Simulation summary

1T-platinum diselenide by optB88-vdW (remark: doubtful: it relaxed to a cell whose proportions differ from the given one's by over 8%) -> volume 22 Å³ per atom [experimental value: volume = 20.18 Å³/atom (diffraction)]
V2Si3C5 [#156] by MACE-MPA-0 (machine-learned potential) -> volume 11 Å³ per atom
CoAu2CuSn4 [P2/m] by GGA-PBEsol -> volume 20 Å³ per atom
ordered Ge0.2Si0.8C [#160] by GGA-PBE -> volume 11 Å³ per atom
NaMgNiF6 [#163] by PBE+U -> volume 12 Å³ per atom
DyV3B4O12 [#155] by PBE+U -> volume 10 Å³ per atom
BaCaTi2O6 [#123] by rigid-ion Morse (force field) -> volume 12 Å³ per atom
YAlO3 [R-3], at 4 GPa by GGA-PBEsol -> volume 11 Å³ per atom [experimental value: YAlO3 (P63/mmc) at ambient pressure: volume = 12.34 Å³/atom (diffraction)]
WSTe [#187], under biaxial strain of +1.2% in the (0001) plane by PBE+D3(BJ) -> volume 21 Å³ per atom
ZnS [P63mc] by PET-MAD-S 1.6 (machine-learned potential) -> volume 20 Å³ per atom [experimental value: volume = 19.78 Å³/atom (16-layer polytype, diffraction)]
ordered Si0.625Ge0.375 [#215], -2.25% [110] uniaxial strain by r²SCAN -> volume 21 Å³ per atom
Ba2Nb2O7 [Cmc21] by GGA-PBEsol -> volume 15 Å³ per atom
beta-strontium disilicide by vdW-DF-cx -> volume 23 Å³ per atom [experimental value: volume = 22.63 Å³/atom (diffraction)]
AuInSn2 [P4mm], +1.5% biaxial strain in the (001) plane by GGA-PBEsol -> volume 23 Å³ per atom
ordered AlSb0.5As0.5 [#115] by PET-MAD-S 1.6 (machine-learned potential) -> volume 26 Å³ per atom
HfZrTiN3 [#156], +1% [0001] uniaxial strain by GGA-PBE -> volume 11 Å³ per atom